Simulation summary

Compound	Space group	Case	Method	Remark	Result	experiment
Sr2Co6Al3Ga	P-6m2	-	DFT (PBEsol)	-	ΔE_mix vs. P6/mmm SrCo3Ga2 and P6/mmm SrCo3Al2 0.437 meV/atom; ν (Hill average) 0.272; polycrystalline P-wave velocity 5.590 km/s; aggregate shear-wave velocity VS 3.128 km/s; ΘD (elastic) 418.3 K	-
Hf2ZrCN2	P3m1	+1.5% [11-20] uniaxial strain	r2SCAN meta-GGA	-	a-axis lattice constant 3.253 Å; lattice parameter c 7.917 Å; D_calc 11.07 g/cc; ⟨dNN⟩ 2.254 Å; shortest bond length from Zr to its first coordination sphere 2.304 Å; d_max from Zr to its first coordination shell 2.384 Å	-
Sr2Ag2AsPO8	Amm2	-2% [010] uniaxial strain	r2SCAN meta-GGA	-	E_strained − E_unstrained 1.769 meV/atom; uniaxial stress σ (positive in tension) -1.905 GPa	-
TiO	P-62m	-1.6% biaxial strain in the (10-10) plane	GFN1-xTB (tight binding)	-	average volume per atom 9.9 Å^3/atom	unstrained TiO (Fm-3m): volume = 9.89 Å³/atom (diffraction)
CuTaO3	C2/m	-	DFT-LDA	-	computed electronic band gap 1.60 eV	CuTaO3 (R-3c): band gap = 2.23 eV (powder, diffuse reflectance)
SiZr2TiO8	Cmm2	-	vdW-DF-cx	doubtful: it includes the strain energy of another functional's geometry	heat of formation -3.25 eV/atom	-
Zn4GeSe5	I4	-	PET-OMAD-S (machine-learned potential)	-	B0 60 GPa	-
ZrSi2C3	Imm2	-	DFT (PBEsol)	-	shear modulus (VRH average) 58.20 GPa; polycrystalline Young's modulus (Hill) 158.2 GPa; ν (Hill average) 0.359; polycrystalline P-wave velocity 7.918 km/s; aggregate shear-wave velocity VS 3.715 km/s	-
MgPd2As	Fm-3m	-	MS2	-	computed electronic band gap 0.00 eV	-
In3GaSeS3	Pm	-1% biaxial strain in the (001) plane	r2SCAN meta-GGA	without LO-TO splitting	highest optical phonon frequency at Γ 343 cm⁻¹	-
CdHg2Zn3S6	P3m1	-	r2SCAN meta-GGA	-	heat of formation -0.68 eV/atom	-
Ca3MgCu2	P4/mmm	-	HSE06 hybrid DFT	-	average volume per atom 26.3 Å^3/atom	-
VMn2	I4/mmm	-	HSE06 hybrid DFT	-	lowest zone-center optical phonon frequency (negative if imaginary) 173.6 cm⁻¹	-
ScPS2	C2/c	-	r2SCAN meta-GGA	-	average P-site bond length (2 nearest neighbors) 2.180 Å	-
ScZrTi2P2	I4mm	-	r2SCAN-L	-	heat of formation -1.17 eV/atom	-
SrAl2S2Se2	Cccm	lattice parameters set to SrGa2S2Se2 values	r2SCAN meta-GGA	-	⟨dNN⟩ 2.435 Å; average Al-site bond length (4 nearest neighbors) 2.338 Å	-
Ti2TaW3	Cmmm	-	revTPSS	doubtful: it includes the strain energy of another functional's geometry	heat of formation 0.05 eV/atom	-
V4WRu	Cmmm	-	DFT (PBEsol)	without LO-TO splitting	highest optical phonon frequency at Γ 335 cm⁻¹	-
Sr5In	R32	-	MS-B86bl	-	computed electronic band gap 0.00 eV	-
Zr2Pt2GaP	I-42d	-	PET-OMat-S (machine-learned potential)	-	C44 57.15 GPa; ν (Hill average) 0.339; polycrystalline P-wave velocity 4.655 km/s; aggregate shear-wave velocity VS 2.298 km/s; ΘD (elastic) 285.8 K	-
Rb2LiYF6	Fm-3m	-	r2SCAN meta-GGA	-	average volume per atom 15.4 Å^3/atom	-
BaScAgS2Se	Cmcm	pressurized to 2 GPa	r2SCAN+D3(BJ)-ATM+SOC	-	average volume per atom 22.9 Å^3/atom	-
SrIrFeB2	I-4m2	-	AM05	-	computed electronic band gap 0.00 eV	-
Mn2PtGe	P4/mmm	-3.6% [100] uniaxial strain	HSE12	without LO-TO splitting	highest optical phonon frequency at Γ 249 cm⁻¹	-